| formula | symmetry | theory | remark | enthalpy of formation [eV/atom] | expt. |
|---|---|---|---|---|---|
| Ge4TiV2Zr3 | #38 | rev-vdW-DF2 | doubtful: it includes the strain energy of another functional's geometry | -0.57 | - |
| Pd4Si3Sr2Zn | #115 | WC | doubtful: it includes the strain energy of another functional's geometry | -0.74 | - |
| O9Pb2SnZr3 | #123 | LAK | doubtful: it includes the strain energy of another functional's geometry | -2.72 | - |
| Hg2Zn5Te7 | I-4m2 | PBEsol | - | -0.32 | - |
| C4SnTa3 | #6 | LDA | doubtful: it includes the strain energy of another functional's geometry | 0.53 | - |
| C6H8Br4Hg2N2 | P-1 | optB88-vdW | doubtful: it includes the strain energy of another functional's geometry | -0.29 | - |
| Cs2Ag2ZrSe4 | C222 | LDA | - | -1.01 | - |
| Bi4SbSc5 | #71 | PET-OMat-S (machine-learned potential) | - | -0.70 | - |
| AgAlOSe | #129 | RPA@r²SCAN | - | -1.16 | - |
| MgCd3Zn2S6 | Cm | MACE-MPA-0 (machine-learned potential) | - | -0.82 | - |
| MoPt3Si2 | #123 | HSE06 | doubtful: it includes the strain energy of another functional's geometry | -0.26 | - |
| MoSe8Sn3 | #156 | HSE06 | doubtful: it includes the strain energy of another functional's geometry | -0.31 | - |
| ZnSn3O4 | P4mm | r²SCAN+rVV10 | - | -1.38 | - |
| Hf2Ir3Ni3 | Pmmm | MS-PBEl | doubtful: it includes the strain energy of another functional's geometry | -0.65 | - |
| Al8NbTi3 | #8 | r2SCAN | - | -0.46 | - |
| tetragonal diplatinum silicide | - | PBEsol | - | -0.75 | formation enthalpy -190 kJ/mol (298.15 K, calorimetry) |
| BiCaF6 | #143 | PBEsol | - | -2.70 | - |
| Cu2CdSiSe2Te2 | Fmm2 | WC | doubtful: it includes the strain energy of another functional's geometry | -0.21 | - |
| IrMn2N | #187 | r2SCAN | doubtful: a missing or small moment may come from starting with too little spin, or none | -0.10 | - |
| Cd2Ni3Pt3 | #47 | MACE-MPA-0 (machine-learned potential) | - | -0.06 | - |
| Al3CTi5 | #193 | BEEF-vdW | doubtful: it includes the strain energy of another functional's geometry | -0.44 | - |
| MgV4Co5 | P4/mmm | MACE-MPA-0 (machine-learned potential) | - | -0.08 | - |
| NbPtSe6Sn | #146 | BEEF-vdW | - | -0.43 | - |
| Co2Ge2La | #139 | PET-OMat-S (machine-learned potential) | - | -0.59 | - |